{"compound": "TlSe-type InGaSe2", "space_group": "I4/mcm", "method": "SCAN", "remark": "doubtful: it includes the strain energy of another functional's geometry", "ΔHf [eV atom⁻¹]": -0.53}
{"compound": "HfTaTi₂Se₈", "space_group": "C2/m", "method": "PBEsol+DMFT", "calculated band gap Eg [eV]": 0.00}
{"compound": "NbWSSe₃", "space_group": "Pmn2₁", "method": "rVV10", "bulk modulus B [GPa]": 50}
{"compound": "Si₅C₃", "space_group": "P3m1", "system": "(112̄0) surface, 6.3 Å thick film", "method": "r2SCAN", "EA [eV]": 4.73}
{"compound": "Ga₂Al₃O₈", "space_group": "C2/m", "method": "mBEEF", "average DOS within approximately ±0.4 eV of the Fermi level [states/eV per atom]": 0.393}
{"compound": "MgLa₂InN", "space_group": "P4/mmm", "method": "PBEsol", "average DOS within approximately ±0.4 eV of the Fermi level [states/eV per atom]": 0.475}
{"compound": "VWGe4", "space_group": "P4/mmm", "method": "r²SCAN+rVV10", "average DOS within approximately ±0.2 eV of the Fermi level [states/eV per atom]": 0.354}
{"compound": "η-AuSn₄", "space_group": "Ccce", "method": "PET-MAD-S 1.6 (machine-learned potential)", "cell volume per atom [Å3/atom]": 25.6, "measured": "AuSn4 (Aea2): volume = 24.84 Å³/atom (diffraction)"}
{"compound": "Sr₂AgCu₃P₄", "space_group": "P4̄m2", "method": "LDA", "average DOS within approximately ±0.4 eV of the Fermi level [states/eV per atom]": 0.343}
{"compound": "CeP₂", "space_group": "P2₁/c", "method": "PBEsol", "ΔHf [eV atom⁻¹]": -1.06}
{"compound": "LiBa₂AlS₄", "space_group": "P2₁/m", "system": "(100) surface, 13.7 Å thick film", "method": "r2SCAN", "calculated direct band gap [eV]": 2.423}
{"compound": "MgZr₂Pt₂", "space_group": "P4/mbm", "system": "neutral Pt_{Zr} defect, cell size N_atoms = 30", "method": "PBEsol", "average DOS within approximately ±0.4 eV of the Fermi level [states/eV per atom]": 0.669}
{"compound": "rhombohedral perovskite LaCoO₃", "system": "neutral Liᵢ defect, cell size N_atoms = 40", "method": "r²SCAN+rVV10", "remark": "doubtful: the moment doesn't fit the electron count, so bands are partly filled on this k-mesh", "net spin magnetic moment per cell [Bohr magnetons]": 13.99, "largest local magnetic moment (spin contribution) [Bohr magnetons]": 2.822}
{"compound": "PdGaO₂", "space_group": "R3̄m", "method": "HSE06", "remark": "doubtful: it includes the strain energy of another functional's geometry", "ΔHf [eV atom⁻¹]": -1.36}
{"compound": "SiSe", "space_group": "Cmc2₁", "system": "sheet, thickness 1 layer", "method": "r²SCAN+D4", "EA [eV]": 4.12}
{"compound": "Y₂Ir₄RhB₄", "space_group": "Fmmm", "system": "neutral V_{Y} defect, cell size N_atoms = 33", "method": "PBEsol", "average DOS within approximately ±0.4 eV of the Fermi level [states/eV per atom]": 0.192}